Computed values

| Formula | Symmetry | System | Theory | Remark | Cell volume per atom [Å3/atom] | experiment |
|---|---|---|---|---|---|---|
| α-SnS | Pnma | at 2 GPa | PET-OMAD-S (machine-learned potential) | - | 22.2 | SnS (Pnma) at ambient pressure: volume = 24.19 Å³/atom (diffraction) |
| trigonal CaMg₂As₂O₈ | P3̄ | - | r2SCAN meta-GGA | - | 14.6 | - |
| C40 vanadium disilicide | - | - | r²SCAN+rVV10 | - | 12.5 | volume = 12.82 Å³/atom (diffraction) |
| monoclinic ordered Mg₀.₄Cd₀.₄Hg₀.₂Se₀.₂Te₀.₈ | Cm | - | HSE06 hybrid DFT | - | 33.3 | - |
| tetragonal TaW₅Nb₂ | I4/mmm | - | DFT (PBEsol) | - | 16.3 | - |
| hexagonal MnSn | P6/mmm | - | PET-OMat-S (machine-learned potential) | - | 18.5 | - |
| monoclinic ordered Al₀.₇₅Ga₀.₂₅P₀.₅Sb₀.₅ | Pm | - | DFT-LDA | - | 23.7 | - |
| orthorhombic ordered CsCuClI₀.₅Br₀.₅ | Amm2 | - | r2SCAN meta-GGA | - | 32.0 | - |
| CuAl2-type diiron boride | - | at 4 GPa | MACE-MPA-0 (machine-learned potential) | - | 8.9 | Fe2B (I4/mcm) at ambient pressure: volume = 9.24 Å³/atom (diffraction) |
| chalcopyrite zinc tin nitride | I4̄2d | +2% uniaxial strain along [001] | r2SCAN meta-GGA | - | 13.6 | - |
| orthorhombic Ga₂Te₃ (gallium(III) telluride) | Imm2 | - | DFT-LDA | - | 29.4 | - |
| Cu3AuSb8 | C2/m | - | r2SCAN meta-GGA | - | 23.9 | - |
| rock-salt ZrN | Fm-3m | +1.2% uniaxial strain along [001] | HSE06 hybrid DFT | - | 12.0 | unstrained ZrN (Fm-3m): volume = 11.99 Å³/atom (diffraction) |
| tetragonal SrPd₂SiP | I4mm | - | HSE06 hybrid DFT | - | 17.9 | - |
| tetragonal ordered SrMg₀.₅Zn₀.₅ | P4/mmm | - | DFT (PBEsol) | - | 31.5 | - |
| isoferroplatinum (FePt₃) | - | - | SevenNet-l3i5 (machine-learned potential) | not the ground state | 14.8 | volume = 14.42 Å³/atom (diffraction) |
| copper molybdate-III | - | - | PET-OMat-S (machine-learned potential) | not the ground state | 11.8 | volume = 11.13 Å³/atom (diffraction) |
| BaHfAs2O8 | P-3 | - | HSE06 hybrid DFT | - | 16.0 | - |
| triclinic CuHg₂GaTeSe₂S | P1 | - | DFT (PBEsol) | - | 25.3 | - |
| kesterite Ag₂ZnGeSe₄ | - | - | MS0 | - | 24.8 | - |
| Li3SbTe4 | I-42m | - | r2SCAN meta-GGA | - | 32.4 | - |
| triclinic TiTeSe₂S₂ | P1̄ | +2.4% biaxial strain in the (100) plane | r²SCAN+D3(BJ) | - | 24.5 | - |
| tetragonal Hf₃Zn₂In | P4/mmm | - | MACE-MPA-0 (machine-learned potential) | - | 19.2 | - |
| rhombohedral Ba₂RhCu₂ | R3̄m | - | HSE12 | - | 32.0 | - |